DFT results

We ran HSE06 (on a learned potential's structures, which DFT didn't relax again where its forces were small, with any size correction from that potential's own relaxations, and in HSE06's lattice) on CaHo2O4 in Fd-3m and found that its E_m (Cu_i, lowest-barrier path, HSE06) is 0.606 eV. We ran PBEsol on Ba4InSbO8 in Cmmm and found that its net magnetization is 0.00 μ_B/atom. We ran RPA, on RPBE's structures on the (010) Tb2Ni2In surface in Cmmm and found that its E_ads^RPA(CO) is -1.81 eV. We ran r2SCAN on CrSb2 in C2/c and found that its maximum local magnetic moment is 3.40 μB, its μ_0M is 0.50 T and its magnitude of the spin polarization at the Fermi level is 4 %. In the lab, CrSb2 (I4/mcm) shows a saturation moment per atom of 0.4 μB (saturation moment). In the lab, CrSb2 (orthorhombic marcasite, Pnnm) shows an ordered moment of 1.9 μB (for Cr, neutron diffraction).